First-principles data

RPBE gives the (110) surface of chalcopyrite BeSiN2 (I-42d) (5.8 Å film) an ionization potential (IP) of 6.11 eV.
LDA gives a sheet of GaS (R-3m) (3 layers) an ionization potential (IP) of 5.82 eV. Experimentally, GaS (P63/mmc) has an ionisation energy of 6.5 eV (ultraviolet photoemission in ultrahigh vacuum).
PBE+D3(BJ) predicts that a freestanding sheet of BiSbTe3 (Cm, no. 8) (2-layer) has an ionization potential (IP) of 4.83 eV.
PBEsol gives a hexagonal potassium antimonide(0001) slab (10.7 Å slab) an ionization potential (IP) of 2.39 eV. Experiment gives K3Sb (phase not stated) an ionisation energy of 2.6 eV (film, photoelectric threshold energy, photoemission threshold).
LDA predicts that an aluminum niobate(1 0 0) slab (P2_1, no. 4) (14.6 Å slab) has an ionization potential (IP) of 7.80 eV.
PBEsol predicts that a MgCdZn2O4(11-20) slab (P3m1, no. 156) (8.3 Å slab) has an ionization potential (IP) of 5.63 eV.
rev-vdW-DF2 predicts that a freestanding sheet of SnBiSbSe4 (R3m, no. 160) (1 ML) (remark: doubtful) has an ionization potential (IP) of 5.73 eV.
PBE gives a freestanding sheet of ordered W0.5Mo0.5S2 (C2/m, no. 12) (4-layer) an ionization potential (IP) of 5.22 eV.
PBEsol predicts that the (11-20) surface of wurtzite AlSb (P63mc) (10.9 Å film) has an ionization potential (IP) of 5.01 eV. Experiment gives AlSb (phase not stated) an ionisation energy of 5.22 eV (photothreshold).
PBE+D3 gives a Zn2NCl(1 0 0) slab (Pna2_1, no. 33) (9.1 Å slab) an ionization potential (IP) of 5.68 eV.
HSE06@PBE predicts that a freestanding sheet of ordered GaTe0.5Se0.5 (P-3m1, no. 164) (3-layer) (remark: doubtful) has an ionization potential (IP) of 5.17 eV.
PBE predicts that an ordered Ga0.5Al0.5N(11-20) slab (R3m, no. 160) (9.4 Å slab) has an ionization potential (IP) of 5.70 eV.